Q: What does DFT (r2SCAN) give for K2Sb4S7 (No. 15)?
A: The atomic volume is 28 Å^3/atom.
As measured, it has a volume of 27.20 Å³/atom (diffraction).

Q: What does DFT-PBE give for 3C-Ag?
A: The atomic volume is 18 Å^3/atom.
Measurements on it find a volume of 17.05 Å³/atom (293 K, diffraction).

Task: estimate the DFT-PBEsol result for BVO4 (No. 65).
Answer: atomic volume 8 Å^3/atom

Task: estimate the DFT-PBEsol result for HfTaMoC3 (P-3m1) (at 15 GPa).
Answer: atomic volume 11 Å^3/atom

Task: estimate the DFT-PBE result for titanium niobium nitride (Ti3Nb2N5) (No. 166) (P = 12 GPa).
Answer: atomic volume 10 Å^3/atom

Task: estimate the DFT-PBEsol result for zirconium titanium vanadium oxide (ZrTiV2O8) (No. 21) (-0.5% [100] uniaxial strain).
Answer: atomic volume 12 Å^3/atom

Task: estimate the CHGNet 0.3.0 (machine-learned potential) result for the Co-Au-In compound CoAuIn4 (No. 166) (biaxially strained by -1.2% in the (10-10) plane).
Answer: atomic volume 22 Å^3/atom

Q: What does SevenNet-l3i5 (machine-learned potential) give for lithium copper iodide (LiCuI2) (No. 123)?
A: The atomic volume is 25 Å^3/atom.

Task: estimate the DFT-PBEsol result for scandium indium nitride (Sc2InN3) (No. 139).
Answer: atomic volume 12 Å^3/atom

Task: estimate the PET-OMAD-S+D3(BJ) (machine-learned potential) result for Sn2PtS4Se2 (No. 156) (P = 4 GPa).
Answer: atomic volume 19 Å^3/atom

Q: What does DFT-PBE give for Hf3N2O3 (No. 63) (+0.75% [001] uniaxial strain)?
A: The atomic volume is 14 Å^3/atom.

Q: What does DFT-PBE give for the Rh-Co-Ni compound RhCo2Ni (No. 25)?
A: The atomic volume is 12 Å^3/atom.

Task: estimate the PET-OMat-S+D3(BJ) (machine-learned potential) result for Mo4SSe4Te3 (P3m1) (+1% biaxial strain in the (0001) plane).
Answer: atomic volume 21 Å^3/atom

Q: What does DFT-PBEsol give for cubic perovskite LaFeO3 (P = 2 GPa)?
A: The atomic volume is 11 Å^3/atom.
Experiment gives LaFeO3 (Pnma) at ambient pressure a volume of 12.10 Å³/atom (50 K, diffraction).

Task: estimate the DFT-PBEsol result for Si5GeN8 (No. 9).
Answer: atomic volume 11 Å^3/atom

Task: estimate the DFT-PBEsol result for MgGeO3 (C2/m) (+1% biaxial strain in the (001) plane).
Answer: atomic volume 11 Å^3/atom
Experiment gives unstrained MgGeO3 (C2/c) a volume of 10.88 Å³/atom (293 K, diffraction).

Task: estimate the MACE-MPA-0 (machine-learned potential) result for BiAsO4 (No. 65).
Answer: atomic volume 13 Å^3/atom
In experiments on BiAsO4 (P21/c), the volume is 13.35 Å³/atom (diffraction).

Task: estimate the r2SCAN+D4 result for gallium sulfide (GaS) (No. 166).
Answer: atomic volume 22 Å^3/atom
Experimentally, GaS (P63/mmc) has a volume of 21.57 Å³/atom (diffraction).

Task: estimate the PET-OMat-S (machine-learned potential) result for strontium tantalum tin oxide (Sr2TaSnO6) (No. 123) (P = 5 GPa).
Answer: atomic volume 14 Å^3/atom

Task: estimate the DFT-PBE result for tungsten sulfide (WS3) (No. 63).
Answer: atomic volume 43 Å^3/atom

Q: What does PET-OMat-S (machine-learned potential) give for In2Ga2Se3Te (No. 42)?
A: The atomic volume is 28 Å^3/atom.

Task: estimate the SevenNet-0 (machine-learned potential) result for MgZnO2 (P3m1) (P3m1 order with 33% unlike pairs).
Answer: atomic volume 12 Å^3/atom

Task: estimate the MACE-MPA-0 (machine-learned potential) result for Na2ClI (R-3m).
Answer: atomic volume 29 Å^3/atom

Task: estimate the MACE-MPA-0 (machine-learned potential) result for the La-Ga compound LaGa2 (No. 191).
Answer: atomic volume 24 Å^3/atom
In experiments on it, the volume is 23.72 Å³/atom (293 K, diffraction).